| crystal | symmetry | system | functional | result | experimental value |
|---|---|---|---|---|---|
| orthorhombic CsNbWO6 | Imma | - | PBEsol | unit-cell parameter a 7.318 angstrom; b-axis lattice constant 7.376 angstrom; cell length c 10.42 angstrom; mass per unit volume 5.973 g cm⁻³; mean nearest-neighbour (NN) spacing 2.064 angstrom; shortest Cs–X distance (X in the first shell) 3.210 angstrom | - |
| hexagonal TiNbC2 | P-6m2 | - | PBE | unit-cell parameter a 3.050 angstrom; cell length c 5.584 angstrom; mass per unit volume 6.083 g cm⁻³; mean nearest-neighbour (NN) spacing 2.240 angstrom | - |
| hexagonal ZrMn6Al3As3 | P-6m2 | (0001) biaxial strain, ε = +1.5% | PBEsol | unit-cell parameter a 5.073 angstrom; cell length c 8.223 angstrom; mass per unit volume 6.583 g cm⁻³; mean nearest-neighbour (NN) spacing 2.540 angstrom; shortest As–X distance (X in the first shell) 2.497 angstrom; longest As bond length in the first coordination shell 2.826 angstrom | - |
| monoclinic sodium zinc orthosilicate | Pc | (001) biaxial strain, ε = -1.2% | r²SCAN | unit-cell parameter a 5.167 angstrom; b-axis lattice constant 5.381 angstrom; cell length c 8.770 angstrom; mass per unit volume 3.425 g cm⁻³; mean nearest-neighbour (NN) spacing 1.833 angstrom; shortest Si–X distance (X in the first shell) 1.636 angstrom | Na2ZnSiO4 (Pc): a = 5.24 Å (diffraction, on the paper's own axes); unstrained Na2ZnSiO4 (Pc): density 3.4 g/cm³ (single crystal) |
| tetragonal Mn3FeNi12 | P4/mmm | (001) biaxial strain, ε = +1.5% | LDA | unit-cell parameter a 3.506 angstrom; cell length c 13.59 angstrom; mass per unit volume 9.194 g cm⁻³; mean nearest-neighbour (NN) spacing 2.436 angstrom; shortest Mn–X distance (X in the first shell) 2.438 angstrom; longest Mn bond length in the first coordination shell 2.479 angstrom | - |
| hexagonal Mg5ZnO6 | P-6m2 | - | r²SCAN | unit-cell parameter a 3.477 angstrom; cell length c 12.62 angstrom; mass per unit volume 3.556 g cm⁻³; mean nearest-neighbour (NN) spacing 2.008 angstrom | - |
| rhombohedral ordered Ge0.2Si0.8 | R3m | - | PBEsol | unit-cell parameter a 3.874 angstrom; cell length c 47.38 angstrom; mass per unit volume 2.993 g cm⁻³; mean nearest-neighbour (NN) spacing 2.360 angstrom; shortest Si–X distance (X in the first shell) 2.348 angstrom; longest Si bond length in the first coordination shell 2.400 angstrom | - |
| monoclinic SnHgSe2 | Cm | (001) biaxial strain, ε = +0.5% | PBE+D3(BJ) | unit-cell parameter a 11.80 angstrom; b-axis lattice constant 4.138 angstrom; cell length c 4.583 angstrom; mass per unit volume 7.547 g cm⁻³; mean nearest-neighbour (NN) spacing 2.669 angstrom; shortest Sn–X distance (X in the first shell) 2.627 angstrom | - |
| orthorhombic ScInAlN3 | Imm2 | -1% [100] uniaxial strain | PBE | unit-cell parameter a 3.096 angstrom; b-axis lattice constant 4.549 angstrom; cell length c 9.403 angstrom; mass per unit volume 5.738 g cm⁻³; mean nearest-neighbour (NN) spacing 2.130 angstrom; shortest Sc–X distance (X in the first shell) 2.145 angstrom | - |
| tetragonal CrMoO6 | P4/mbm | - | r²SCAN | unit-cell parameter a 5.133 angstrom; cell length c 7.387 angstrom; mass per unit volume 4.162 g cm⁻³; mean nearest-neighbour (NN) spacing 1.839 angstrom | - |
| LiSbO2 | P4mm | +0.8% uniaxial strain along [110] | rev-vdW-DF2 | unit-cell parameter a 3.812 angstrom; cell length c 4.014 angstrom; mass per unit volume 4.576 g cm⁻³; mean nearest-neighbour (NN) spacing 2.002 angstrom; shortest Sb–X distance (X in the first shell) 2.113 angstrom; longest Sb bond length in the first coordination shell 2.113 angstrom | - |
| Sc2Ge2Te5 | P-3m1 | - | rev-vdW-DF2 | unit-cell parameter a 4.169 angstrom; cell length c 17.06 angstrom; mass per unit volume 5.647 g cm⁻³; mean nearest-neighbour (NN) spacing 2.916 angstrom | - |
| ZrTiO4 | C2/m | +0.8% uniaxial strain along [010] | PBEsol | unit-cell parameter a 12.67 angstrom; b-axis lattice constant 3.898 angstrom; cell length c 6.760 angstrom; mass per unit volume 4.223 g cm⁻³; mean nearest-neighbour (NN) spacing 1.911 angstrom; shortest O–X distance (X in the first shell) 1.758 angstrom | unstrained ZrTiO4 (orthorhombic, Pbcn): density 5.15 g/cm³ (theoretical density from unit cell) |
| YScGa4N6 | Cm | -1.2% biaxial strain in the (001) plane | PBE | unit-cell parameter a 5.790 angstrom; b-axis lattice constant 10.05 angstrom; cell length c 5.331 angstrom; mass per unit volume 5.317 g cm⁻³; mean nearest-neighbour (NN) spacing 1.995 angstrom; shortest Y–X distance (X in the first shell) 2.236 angstrom | - |
| orthorhombic TiSn3O8 | Immm | -1.5% [100] uniaxial strain | PBE | unit-cell parameter a 6.259 angstrom; b-axis lattice constant 6.793 angstrom; cell length c 6.805 angstrom; mass per unit volume 6.107 g cm⁻³; mean nearest-neighbour (NN) spacing 2.019 angstrom; shortest Ti–X distance (X in the first shell) 1.970 angstrom | - |
| ferroelectric LN | - | - | PBE | unit-cell parameter a 5.186 angstrom; cell length c 14.00 angstrom; mass per unit volume 4.517 g cm⁻³; mean nearest-neighbour (NN) spacing 1.924 angstrom | a = 5.146, c = 13.859 Å (ferroelectric R3c, single crystal, hexagonal setting, single-crystal XRD), density 4.64 g/cm³ (trigonal, X-ray density) |
| W5GeSi9 | Fmm2 | -3% biaxial strain in the (001) plane | PBE | unit-cell parameter a 4.449 angstrom; b-axis lattice constant 22.24 angstrom; cell length c 8.008 angstrom; mass per unit volume 10.43 g cm⁻³; mean nearest-neighbour (NN) spacing 2.576 angstrom; shortest Si–X distance (X in the first shell) 2.564 angstrom | - |
| Sn3Si3P8 | P-6 | at 1.5 GPa | PBEsol | unit-cell parameter a 10.06 angstrom; cell length c 3.830 angstrom; mass per unit volume 3.404 g cm⁻³; mean nearest-neighbour (NN) spacing 2.321 angstrom; shortest Si–X distance (X in the first shell) 2.228 angstrom; longest Si bond length in the first coordination shell 2.292 angstrom | - |
| orthorhombic Ge2N2O | Cmc21 | - | PBEsol | unit-cell parameter a 9.345 angstrom; b-axis lattice constant 5.785 angstrom; cell length c 5.129 angstrom; mass per unit volume 4.534 g cm⁻³; mean nearest-neighbour (NN) spacing 1.791 angstrom; shortest O–X distance (X in the first shell) 1.768 angstrom | a = 9.312, b = 5.755, c = 5.105 Å (diffraction, on the paper's own axes) |
| trigonal PbSiCSn | P3m1 | at p = 4.5 GPa | rev-vdW-DF2 | unit-cell parameter a 3.292 angstrom; cell length c 25.64 angstrom; mass per unit volume 7.577 g cm⁻³; mean nearest-neighbour (NN) spacing 2.297 angstrom; shortest Sn–X distance (X in the first shell) 2.110 angstrom; longest Sn bond length in the first coordination shell 3.522 angstrom | - |
| rhombohedral Co2Ni3Cu2 | R3m | (0001) biaxial strain, ε = -1% | PBE | unit-cell parameter a 2.476 angstrom; cell length c 43.59 angstrom; mass per unit volume 9.066 g cm⁻³; mean nearest-neighbour (NN) spacing 2.476 angstrom; shortest Cu–X distance (X in the first shell) 2.476 angstrom; longest Cu bond length in the first coordination shell 2.580 angstrom | - |
| orthorhombic EuZnSe2 | Pnma | - | PBE+U | unit-cell parameter a 7.423 angstrom; b-axis lattice constant 4.090 angstrom; cell length c 13.88 angstrom | - |
| tantalum nickel sulfide | - | ultrathin sheet | PBEsol | unit-cell parameter a 3.357 angstrom; b-axis lattice constant 14.96 angstrom; mean nearest-neighbour (NN) spacing 2.328 angstrom; thickness between the outermost atoms 4.093 angstrom | - |
| CdMnS2 | P3m1 | - | PBE | unit-cell parameter a 4.101 angstrom; cell length c 13.23 angstrom; mass per unit volume 3.990 g cm⁻³; mean nearest-neighbour (NN) spacing 2.475 angstrom | - |